compound & symmetry & system & experiment & method & result \\
\hline
VTaSe$_{5}$ & I4mm, no. 107 & P = 2 GPa & - & CHGNet 0.3.0 (machine-learned potential) & volume 36.4 Å³/atom \\
ZrHf$_{3}$N$_{4}$ & C2/m, no. 12 & - & - & WC & density of states within about 0.2 eV of the Fermi level 0.311 states/eV per atom \\
GaInPAs & R3m, no. 160 & biaxially strained by -1% in the (0001) plane & - & DFT-PBEsol & strain normal to the (0001) plane 0.548 % \\
Cu$_{2}$H$_{2}$OS & Pm, no. 6 & biaxially strained by -0.8% in the (001) plane & - & DFT-PBE & lowest optical phonon at the zone centre (negative if imaginary) -92.44 cm⁻¹ \\
boron nitride (BN) & P$\bar{6}$m2, no. 187 & - & optical gap = 6.04 eV (deep-UV cryogenic micro-photoluminescence of the exciton) & GW (G0W0 from PBE) & calculated band gap 5.95 eV \\
Ni$_{2}$PdFe$_{3}$ & C2/m, no. 12 & biaxially strained by +1% in the (001) plane & - & DFT-PBEsol & lattice constant a 10.82 Å; lattice constant b 2.612 Å; lattice constant c 5.159 Å; density 9.195 g/cm³; mean distance to the nearest neighbour 2.471 Å; shortest distance from Pd to its first shell of neighbours 2.575 Å \\
Al$_{2}$CoZr$_{6}$ & P$\bar{6}$2m, no. 189 & +4.5% [11$\bar{2}$0] uniaxial strain & - & DFT-PBEsol & energy relative to the unstrained cell 17.46 meV/atom; uniaxial stress, positive in tension 6.237 GPa \\
MoWS$_{4}$ & Cm, no. 8 & biaxially strained by -2.4% in the (100) plane & - & GFN1-xTB (tight binding) & volume 16.5 Å³/atom \\